Simulation summary

DFT-r2SCAN predicts that a GdPb3(111) slab (Pm-3m, #221) has an adsorption energy of H by r2SCAN of 0.36 eV, an adsorption energy of S by r2SCAN of -1.04 eV and an adsorption energy of H less that of S by r2SCAN of 1.40 eV.

DFT-r2SCAN predicts that Sr8Ga16S31 (P1, #1) has a bulk modulus of 42 GPa.

r²SCAN+U predicts that Ni16AlSn15O48 (R3, #146) has a bulk modulus of 184 GPa.

DFT-r2SCAN gives a Pt3Be2(10-12) slab (P-3m1, #164) a work function of 5.10 eV.

r²SCAN+rVV10 predicts that GaGeSe (R-3m, #166) has a volume of 24.1 Å³/atom.

DFT-HSE06 predicts that SrSi2B2O8 (P-1) has a calculated band gap of 8.25 eV.

r²SCAN+rVV10 gives Pd2Te3 (R-3m, #166) an energy of formation of -0.34 eV/atom.

DFT-r2SCAN predicts that a Fe3Co4(110) slab (I4/mmm, #139) (remark: on (110), nearest to Fe) has a barrier to splitting gaseous H2 in r2SCAN of 0.02 eV.

the study of a defect (r²SCAN, against HSE06's band edges) gives Ti_Al in Zn2AlO2N (Cmc2_1, #36) a defect's formation energy in mid-gap, under the growth that favours it of -0.46 eV.

DFT-r2SCAN gives a Ti6C2N(100) slab (P4_2/mnm, #136) a surface energy of 2.87 J/m2.

DFT-r2SCAN predicts that Sc2Ti3Si4 (Pnma) (remark: the magnetic order is undecided) has a net moment of 0.13 μB/atom.

DFT-r2SCAN predicts that Re7B3 (P6_3mc, #186) has a net moment of 0.00 μB/atom.

PBEsol+U+V gives TiV2O4 (Fd-3m, #227) (element: V) a mean U by linear response of 6.42 eV, a mean V to the ligands by linear response of 0.97 eV and a d share of the valence-band top by PBEsol+U+V of 79 %.

r²SCAN+rVV10 gives SrZnSe2 (P-4m2, #115) a hole mass in the lightest direction of 1.42 mₑ, a hole mass in the heaviest direction of 1.60 mₑ, a distance from the holes' edge to the other spin's of 0.00 eV and a holes' distance to the next band at their edge of 0.00 eV.

a learned potential, on slabs that it relaxed and DFT didn't predicts that zircon-type yttrium orthovanadate has a mean surface energy of the equilibrium shape, from slabs that a learned potential relaxed and DFT didn't of 0.90 J/m², a share of the equilibrium shape on its main form of face, from slabs that a learned potential relaxed and DFT didn't of 62 %, a flatness of the equilibrium shape, from slabs that a learned potential relaxed and DFT didn't of 1, an elongation of the equilibrium shape, from slabs that a learned potential relaxed and DFT didn't of 1.7 and a sphericity of the equilibrium shape, from slabs that a learned potential relaxed and DFT didn't of 0.85.

PBEsol ΔSCF, scaled to measurement gives YAlO3 (Pnma) an estimated energy of Ce³⁺'s lowest 4f-5d absorption of 4.13 eV.